{"compound": "KBa7Fe2Ti3Nb3O24", "space_group": "P3m1", "method": "r2SCAN+U", "mean atomic volume [Å³/atom]": 13.5}
{"compound": "hexagonal HgO", "experiment": "HgO (Imm2): volume 16.13 Å³/atom (diffraction)", "method": "r2SCAN+D4", "mean atomic volume [Å³/atom]": 16.4}
{"compound": "Co3Ga3O8", "space_group": "R-3m, No. 166", "method": "DFT-r2SCAN", "shear modulus [GPa]": 78, "modulus of elasticity in tension [GPa]": 208}
{"compound": "ordered AuSn0.5Ge0.5", "space_group": "Pmmn, No. 59", "method": "DFT-r2SCAN", "ΔEf [eV/atom]": 0.00}
{"compound": "FeV3O8", "space_group": "Amm2", "method": "r2SCAN+U", "magnetization M [μB per atom]": 0.00}
{"compound": "Hf4N5(100)", "space_group": "I4/m, No. 87", "method": "DFT-r2SCAN", "workfunction [eV]": 2.19}
{"compound": "MgSiAs2", "space_group": "Pna21, No. 33", "experiment": "MgSiAs2 (I-42d): optical gap 1.83 eV (at an unstated temperature)", "method": "DD-RSH-CAM with spin-orbit coupling", "calculated band gap Eg [eV]": 2.15}
{"compound": "Bi3NbO7", "space_group": "P21, No. 4", "method": "DFT-HSE06", "magnetization M [μB per atom]": 0.00}
{"compound": "BaAu2SnTe4", "space_group": "C2221, No. 20", "system": "temperature: 300", "method": "Boltzmann equation in PET-MAD, on a structure that the potential relaxed and DFT didn't", "relative coherence contribution to the lattice thermal conductivity at 300 K (BTE, machine-learned potential) [%]": 19.36, "four-phonon scattering fraction for heat-carrying phonons at 300 K (BTE, MLIP) [%]": 21.6, "phonon mean free path at 50% cumulative lattice thermal conductivity at 300 K (BTE, machine-learning potential) [nm]": 15.9, "a-axis lattice thermal conductivity at 300 K (BTE, machine-learned potential) [W/(m K)]": 0.64, "lattice contribution to the thermal conductivity along b at 300 K (Boltzmann transport, ML interatomic potential) [W/(m K)]": 0.37, "lattice thermal conductivity κL in the c direction at 300 K from the phonon BTE with a machine learning interatomic potential [W/(m K)]": 0.33}
{"compound": "ZrO2", "space_group": "Pbcn, No. 60", "experiment": "ZrO2 (P21/c): volume 11.72 Å³/atom (diffraction)", "method": "DFT-r2SCAN", "mean atomic volume [Å³/atom]": 12.4}
{"compound": "WO3", "space_group": "C2, No. 5", "experiment": "WO3 (P21/c): formation enthalpy -200.84 kcal/mol (298 K)", "method": "DFT-r2SCAN", "ΔEf [eV/atom]": -2.30}
{"compound": "TiNb2(11-1)", "space_group": "P21/m, No. 11", "method": "r2SCAN+rVV10", "surface energy γ [J/m²]": 2.43}
{"compound": "Ta2MoSi6", "space_group": "C222", "method": "DFT-r2SCAN", "mean atomic volume [Å³/atom]": 14.0}
{"compound": "LiGaAl2GeAs4", "space_group": "R3m, No. 160", "method": "DFT-r2SCAN", "magnetization M [μB per atom]": 0.00}
{"compound": "AgSbTe2", "space_group": "P-421m, No. 113", "system": "temperature: 300", "experiment": "AgSbTe2 (Fm-3m): thermal conductivity 0.006 W/(cm K), or 0.6 W/(m K) (298 K, lattice part); AgSbTe2 (alloy, Fm-3m): thermal conductivity 0.68 W/(m K) (300 K)", "method": "Boltzmann equation in PET-MAD, on a structure that the potential relaxed and DFT didn't", "relative coherence contribution to the lattice thermal conductivity at 300 K (BTE, machine-learned potential) [%]": 18.54, "four-phonon scattering fraction for heat-carrying phonons at 300 K (BTE, MLIP) [%]": 11.5, "phonon mean free path at 50% cumulative lattice thermal conductivity at 300 K (BTE, machine-learning potential) [nm]": 14.3, "a-axis lattice thermal conductivity at 300 K (BTE, machine-learned potential) [W/(m K)]": 1.04, "lattice contribution to the thermal conductivity along b at 300 K (Boltzmann transport, ML interatomic potential) [W/(m K)]": 1.04, "lattice thermal conductivity κL in the c direction at 300 K from the phonon BTE with a machine learning interatomic potential [W/(m K)]": 0.44}
{"compound": "Y3CN", "space_group": "C2/m", "method": "DFT-r2SCAN", "ΔEf [eV/atom]": -0.99}